{"compound": "ordered Sc₀.₅Al₀.₅N", "space_group": "P4̄m2", "system": "-2.4% (001) biaxial strain", "method": "DFT (PBE)", "E(ε) − E(0) [meV atom⁻¹]": 9.292, "mean in-plane normal stress in the tension-positive convention [GPa]": -4.982}
{"compound": "Ga2PAs", "space_group": "R-3m", "system": "on the lattice of Al2PAs", "method": "PET-OMat-S (machine-learned potential)", "c44 [GPa]": 55.01, "Poisson's ratio from the Hill-averaged bulk and shear moduli": 0.359, "polycrystalline longitudinal elastic wave velocity vl [km/s]": 4.940, "transverse elastic wave velocity in the polycrystal [km/s]": 2.314, "Debye temperature ΘD from the average sound velocity [K]": 299.0}
{"compound": "diamond (C)", "system": "-0.8% (001) biaxial strain", "method": "PBE0", "computed minimum direct energy gap [eV]": 7.711, "observed": "unstrained C (diamond, Fd-3m): smallest direct gap = 7.3 eV"}
{"compound": "zinc-blende GaSb", "space_group": "F-43m", "method": "r2SCAN meta-GGA", "volume [Å³/atom]": 28.9}
{"compound": "TiW2", "space_group": "I4/mmm", "method": "r2SCAN meta-GGA", "c13 [GPa]": 162.0, "c33 [GPa]": 333.8, "c44 [GPa]": 30.36, "direction-averaged ωp [eV]": 6.097, "ħω_p,ab [eV]": 6.806, "free-carrier plasma energy in the c direction [eV]": 4.344}
{"compound": "C54 TiSi₂", "space_group": "Fddd", "system": "uniaxially strained by +0.75% along [010]", "method": "DFT-LDA", "DOS near EF (about ±0.2 eV) [states/eV per atom]": 0.355, "E(ε) − E(0) [meV atom⁻¹]": 0.802, "longitudinal stress in uniaxial tension (+) or compression (−) [GPa]": 2.452}
{"compound": "LaNi₂Si₂", "space_group": "I4/mmm", "method": "r2SCAN meta-GGA", "volume [Å³/atom]": 16.3}
{"compound": "SrMgO₂", "space_group": "P4/mmm", "method": "SevenNet-l3i5+D3(BJ) (machine-learned potential)", "volume [Å³/atom]": 13.9}
{"compound": "Ca₃MgGe₂", "space_group": "Pn3̄m", "method": "PET-OMAD-S (machine-learned potential)", "B0 [GPa]": 37}
{"compound": "C15 HfW2", "space_group": "Fd-3m", "system": "+1% uniaxial strain along [111]", "method": "r2SCAN meta-GGA", "volume [Å³/atom]": 18.3, "observed": "unstrained HfW2 (Fd-3m): volume = 18.28 Å³/atom (diffraction)"}
{"compound": "spinel ZnAl₂Se₄", "method": "DFT (PBEsol)", "remark": "without LO-TO splitting", "highest Γ-point phonon frequency [1/cm]": 384}
{"compound": "ZrPtGe", "space_group": "F4̄3m", "system": "under an applied pressure of 3 GPa", "method": "DFT-LDA", "volume [Å³/atom]": 18.4, "observed": "ZrPtGe (Pnma) at ambient pressure: volume = 16.91 Å³/atom (295 K, diffraction)"}
{"compound": "3C-SiC", "system": "shear strain of +5.4% between the [001] and [110] directions", "method": "GFN1-xTB (tight binding)", "directionally averaged hole effective mass (harmonic mean) [m_0]": 0.764, "E(ε) − E(0) [meV atom⁻¹]": 18.15, "shear stress τ [GPa]": 9.553, "observed": "unstrained SiC (3C, F-43m): hole mass = 0.45 m_e"}
{"compound": "Mg₃LuSc₂", "space_group": "P3̄m1", "method": "DFT (PBEsol)", "DOS near EF (about ±0.4 eV) [states/eV per atom]": 1.068, "isotropic shear modulus μ (Hill approximation) [GPa]": 27.31, "E_Hill [GPa]": 69.39, "frequency of the highest optical mode at Γ in the computed cell [1/cm]": 253.9, "mixing energy relative to MgLu and MgSc in the Pm3̄m structure [meV atom⁻¹]": 5.871, "Poisson's ratio from the Hill-averaged bulk and shear moduli": 0.271}
{"compound": "AgMo3", "space_group": "P4/mmm", "method": "PET-OMat-S (machine-learned potential)", "isotropic shear modulus μ (Hill approximation) [GPa]": 54.77, "E_Hill [GPa]": 147.5, "c11 [GPa]": 187.6, "c12 [GPa]": 151.9, "c13 [GPa]": 139.8, "c33 [GPa]": 199.7}
{"compound": "B2 RhAl", "space_group": "Pm3̄m", "system": "under an applied pressure of 1.5 GPa", "method": "r2SCAN meta-GGA", "DOS near EF (about ±0.2 eV) [states/eV per atom]": 0.237, "average Fermi velocity [10⁵ m/s]": 6.169, "direction-averaged ωp [eV]": 4.992, "bulk resistivity × MFP, directional mean [10⁻¹⁶ Ω m²]": 17.38}